First-principles data

According to rSCAN, a nanosheet of ordered SnSe$_{1.5}$Te$_{0.5}$ (remark: doubtful) has an E$_{vac}$ − E$_{CBM}$ of 5.7 eV.
At the PBEsol level, a nanosheet of ordered AlSe$_{0.75}$S$_{0.25}$ shows an E$_{vac}$ − E$_{CBM}$ of 4.0 eV.
At the PBEsol level, hexagonal ordered LaPd$_2$Ga$_{1.5}$Al$_{1.5}$ (P6/mmm) (under biaxial strain of +2% in the (10$\bar{1}$0) plane) shows a c of 8.648 Å, a theoretical density of 7.444 g cm⁻³, an average nearest-neighbour interatomic distance of 2.706 Å, a shortest center-to-vertex distance in the Al coordination polyhedron of 2.592 Å, a maximum distance from Al to its first-shell neighbors of 2.770 Å and a strain along the (10$\bar{1}$0) plane normal of -1.652 %.
According to r²SCAN, a sheet of WReS4 (-1% uniaxial strain in its plane, at right angles to a shortest lattice vector) has an E$_{vac}$ − E$_F$ of 4.4 eV.
According to PBE, HgSnMgO3 (Pmm2) (at 12 GPa) (remark: doubtful) has a near-Fermi-level density of states (DOS, window half-width ≈ 0.4 eV) of 0.097 states/eV per atom.
At the LDA level, Cd2SSe (I212121) (-2% biaxial strain in the (001) plane) shows a hole effective mass (harmonic mean over directions) of 0.146 mₑ.
At the LDA level, cubic ordered Ba$_{0.75}$Sr$_{0.25}$Te (Pm$\bar{3}$m) (-1% axial strain in the [110] direction) shows a theoretical band gap of 1.7 eV.
According to r²SCAN, orthorhombic TiSnO$_2$Se (Pmm2) (remark: doubtful: it relaxed to a cell whose proportions differ from the given one's by over 8%) has a formation energy of -1.8 eV per atom.
According to LDA, orthorhombic ordered Al$_{0.5}$Ga$_{0.5}$As (Pmc2$_1$) has an energy relative to the Cm ordering of 0.637 meV per atom.
According to SevenNet-0 (machine-learned potential), monoclinic ordered CuIn$_{0.5}$Al$_{0.5}$O$_2$ (C2/m) has a volume per atom of 12 Å³/atom.
According to r²SCAN, bcc Na has a volume per atom of 39 Å³/atom. In the lab, it shows a volume of 37.98 Å³/atom (78 K, diffraction).
According to PBE, monoclinic SiGeN$_2$O (Cc) (-2% axial strain in the [100] direction) has an a of 9.027 Å, a b lattice parameter of 5.713 Å, a c of 5.040 Å, a theoretical density of 3.698 g cm⁻³, an average nearest-neighbour interatomic distance of 1.703 Å and a shortest center-to-vertex distance in the Ge coordination polyhedron of 1.773 Å.
At the r²SCAN level, rhombohedral Al$_4$C$_2$Sn (R3m) shows an electronic DOS g(E$_F$) of 0.205 states/eV per atom.
According to rev-vdW-DF2, AgCu2In (F-43m) has a volume per atom of 16 Å³/atom.
At the PBEsol level, tetragonal TiSnPb$_2$O$_6$ (P4mm) (at 12 gigapascals) shows a volumetric change of -6.836 %.
At the PET-MAD-S 1.6 (machine-learned potential) level, Ta3NbC4 (Pmmm) (remark: without LO-TO splitting) shows an ω$_{max}$(Γ) of 609 1/cm.